Calculated properties

Cu2As2O7 (C2/m) by r²SCAN => calculated E_gap 0.71 eV
GaBN2 (P3m1), +2% biaxial strain in the (0001) plane, other dimensions held by WC => directional harmonic mean hole mass ⟨1/mh*⟩⁻¹ 0.674 m0
In3GaPAs3 (P3m1), (0001) biaxial strain, ε = -0.75% by r²SCAN => strain along the (0001) plane normal 0.363 %
La4ZnAg5 (Amm2) by optPBE-vdW => ΔEf -0.33 eV per atom
C6H10INPbS2 (P-1) by rVV10 => directional harmonic mean hole mass ⟨1/mh*⟩⁻¹ 1.631 m0
NbMo3SSe7 (P3m1), (0001) biaxial strain, ε = +1.6% by OFR2 => DOS within ~0.4 eV of EF 0.231 states/eV per atom
CoPt7 (Fm-3m) by r²SCAN => V/N 14.9 Å³/atom
Cu3VSe2Te2 (I-4m2) by r²SCAN => ΔEf -0.44 eV per atom
TaTiNb5Pd (Immm) by HSE06 => calculated E_gap 0.00 eV
La2Ir4GaPb3 (P-4m2) by r²SCAN => mass density 12.93 g/cm^3, mean nearest-neighbour (NN) spacing 2.813 Å, unit-cell parameter a 4.468 Å, c 11.18 Å, first-shell ⟨d⟩ at the Pb site 2.675 Å
Na3Mn2BiO6 (C2/m), at a pressure of 5 GPa by PBE0-1/3 => calculated lowest direct bandgap 3.832 eV, maximum local spin moment 3.770 μB
Ba2Nb5O9 (P4/mmm), +1.5% biaxial strain in the (100) plane by PBEsol+DMFT => calculated E_gap 0.00 eV
CaRh2Sn7 (I4/mmm) by r²SCAN => mass density 7.669 g/cm^3, mean nearest-neighbour (NN) spacing 2.852 Å, unit-cell parameter a 4.593 Å, c 22.11 Å, avg. NN distance at the Rh site (8 neighbors) 2.766 Å
PbSnZnSe3 (Imm2) by LDA => DOS within ~0.2 eV of EF 0.091 states/eV per atom
Bi2Si3O9 (P63/m), at a pressure of 8 GPa by DD-RSH-CAM => calculated E_gap 6.32 eV
Ba2SrRuO6 (Fm-3m) by PBEsol => bulk modulus B 114 GPa
La4FeCuCo2Ge8 (Cm), at a pressure of 5 GPa by LDA => DOS within ~0.4 eV of EF 0.570 states/eV per atom
Cd6SeTe5 (P3m1) by MACE-MPA-0 (machine-learned potential) => V/N 35.8 Å³/atom
Fe2Mo (P63/mmc), (11-20) biaxial strain, ε = +1.5% by PBEsol (remark: doubtful) => V/N 11.9 Å³/atom
BaSrCu3O5 (Pm) by SevenNet-l3i5 (machine-learned potential) => V/N 14.6 Å³/atom
LaOs2Ga2C (P4/mmm) by HSE06 => DOS within ~0.2 eV of EF 0.447 states/eV per atom, VRH shear modulus G 114.3 GPa, aggregate Young's modulus Y (VRH) 282.6 GPa, elastic constant C11 390.9 GPa, elastic constant C12 154.0 GPa, elastic constant C13 80.48 GPa
AgAuZnSiS4 (I-4), -1% biaxial strain in the (001) plane by PBEsol (remark: doubtful) => directional harmonic mean hole mass ⟨1/mh*⟩⁻¹ 0.897 m0
Zn2CdHg2Se2Te3 (P1), Cm ordered phase, 54% dissimilar pairs by PBEsol => unit-cell parameter a 4.366 Å, lattice parameter b 7.539 Å, c 9.751 Å, mass density 6.723 g/cm^3, mean nearest-neighbour (NN) spacing 2.579 Å
As4Te3 (R-3m), (0001) biaxial strain, ε = -1.6% by r²SCAN => unit-cell parameter a 3.931 Å, c 41.88 Å, mass density 6.066 g/cm^3, mean nearest-neighbour (NN) spacing 2.761 Å, shortest bond length from Te to its first coordination sphere 2.796 Å, longest center-to-vertex distance in the Te coordination polyhedron 2.964 Å
FeSiO3 (Pmma) by rev-vdW-DF2 (remark: doubtful: it relaxed to a cell whose proportions differ from the given one's by over 8%) => V/N 12.4 Å³/atom; vs measured: FeSiO3 (Pbca): volume = 10.94 Å³/atom (297 K, diffraction)
Co3Ru (P-6m2) by PBEsol (remark: doubtful) => magnetocrystalline anisotropy energy (MAE, easy axis positive) -0.062 meV/atom, uniaxial magnetocrystalline anisotropy constant Ku (positive for easy axis) -0.892 MJ/m³
CoNiGe2 (P21/m) by HSE06 => V/N 12.6 Å³/atom
K2CrCl2Br2 (I4/mmm) by r²SCAN+SOC => magnetic moment 0.57 Bohr magnetons per atom
Ir5Ga3 (Cmmm) by r²SCAN => ΔEf -0.25 eV per atom
Ti2NbTe4 (C2/m) by TM => magnetic moment 0.13 Bohr magnetons per atom
Ni2GeSi (P4/nmm) by PET-OMat-S (machine-learned potential) => ΔEf -0.32 eV per atom
ZrW2 (P63/mmc) by BEEF-vdW => DOS within ~0.4 eV of EF 0.593 states/eV per atom